| crystal | space group | method | bulk modulus B [GPa] | measured |
|---|---|---|---|---|
| Sm4(HO2)(SeO4)4(OH)3 | P1 | r²SCAN+rVV10 | 51 | - |
| Ni9Cu3Ge4P2 | P-62m | r2SCAN meta-GGA | 177 | - |
| Li$_7$AlNb$_2$O$_{10}$ | P$\bar{1}$ | r2SCAN meta-GGA | 109 | - |
| Mg$_4$Ta$_6$GeC$_8$ | P2/m | r2SCAN meta-GGA | 155 | - |
| Sc2Hf3 | Cmcm | r2SCAN meta-GGA | 84 | - |
| CeTh$_6$ZrO$_{16}$ | R$\bar{3}$m | r2SCAN meta-GGA | 201 | - |
| ZnIn3S4 | P3m1 | r²SCAN+rVV10 | 36 | - |
| Ba$_{10}$RuO$_{11}$ | Immm | r2SCAN meta-GGA | 80 | - |
| La$_2$SiO$_4$(SO$_4$) | I$\bar{4}$ | r²SCAN+rVV10 | 149 | - |
| Mn$_3$N | Cmcm | r2SCAN meta-GGA | 99 | - |
| CsCo$_3$S$_4$ | P6/mmm | r2SCAN meta-GGA | 26 | - |
| germanium monoselenide (GeSe) | Pmmn | r²SCAN+rVV10 | 22 | GeSe (Pnma): bulk modulus 37.9 GPa |
| Al$_2$(AsO$_4$)(PO$_4$) | P3$_2$21 | r2SCAN meta-GGA | 35 | - |
| 2H-tantalum(IV) sulfide | - | r²SCAN+rVV10 | 55 | - |
| InAlP2 | Cm | r2SCAN meta-GGA | 78 | - |
| Ni$_2$Pt$_7$ | P$\bar{3}$1m | r2SCAN meta-GGA | 247 | - |